According to HSE06, Hg replacing Zn (HgZn) in Zn<sub>2</sub>BaSi<sub>2</sub>O<sub>7</sub> in Cmcm, no. 63 (12.5% Hg) has a calculated width of the largest electronic gap close to E<sub>F</sub> of 4.591 eV and a calculated HOMO-LUMO energy gap ΔE<sub>HL</sub> of 4.591 eV.
In experiments on Mg0.5Zn0.5O (alloy, P63mc), the band gap is 4.5 eV (film). According to GW (G0W0@r2SCAN), a neutral missing O atom (VO) in ordered Mg<sub>0.5</sub>Zn<sub>0.5</sub>O in I-42d, no. 122 (under +0.75% of biaxial strain in the (001) plane, 32-atom cell) has a calculated width of the largest electronic gap close to E<sub>F</sub> of 3.252 eV and a calculated HOMO-LUMO energy gap ΔE<sub>HL</sub> of 3.252 eV.
At the PBEsol level, neutral interstitial Li (Li<sub>i</sub>) in ZnHgCd<sub>4</sub>S<sub>6</sub> in P3m1, no. 156 (36-atom cell) shows a calculated width of the largest electronic gap close to E<sub>F</sub> of 0.704 eV and a calculated HOMO-LUMO energy gap ΔE<sub>HL</sub> of 0.000 eV.
According to B1WC, MgHg4Te5 in R3m has a calculated width of the largest electronic gap close to E<sub>F</sub> of 0.300 eV and a calculated HOMO-LUMO energy gap ΔE<sub>HL</sub> of 0.300 eV.
According to HSE06, vanadium replacing Hf in Hf<sub>2</sub>BiNaO<sub>6</sub> in C2/m, no. 12 (1 in 6) has a calculated width of the largest electronic gap close to E<sub>F</sub> of 3.602 eV, a calculated HOMO-LUMO energy gap ΔE<sub>HL</sub> of 3.602 eV and a cell spin magnetic moment of 1 μ_B.
According to HSE06, Ni replacing Zn (NiZn) (site 4 of 4) in Zn<sub>4</sub>Cd<sub>3</sub>O<sub>7</sub> in Cm, no. 8 (1 in 8) has a calculated width of the largest electronic gap close to E<sub>F</sub> of 1.060 eV, a calculated HOMO-LUMO energy gap ΔE<sub>HL</sub> of 1.060 eV, a cell spin magnetic moment of 2 μ_B and a maximum local spin moment of 1.702 μ_B.
According to revTPSS, MnHfO<sub>4</sub> in P2/c, no. 13 (remark: not the ground state) has a calculated width of the largest electronic gap close to E<sub>F</sub> of 1.030 eV and a calculated HOMO-LUMO energy gap ΔE<sub>HL</sub> of 1.030 eV.
At the MS1 level, a neutral Te vacancy (site 1 of 6) in Cd3Hg2ZnTe6 in P1 (36-atom cell) shows a calculated width of the largest electronic gap close to E<sub>F</sub> of 0.854 eV and a calculated HOMO-LUMO energy gap ΔE<sub>HL</sub> of 0.854 eV.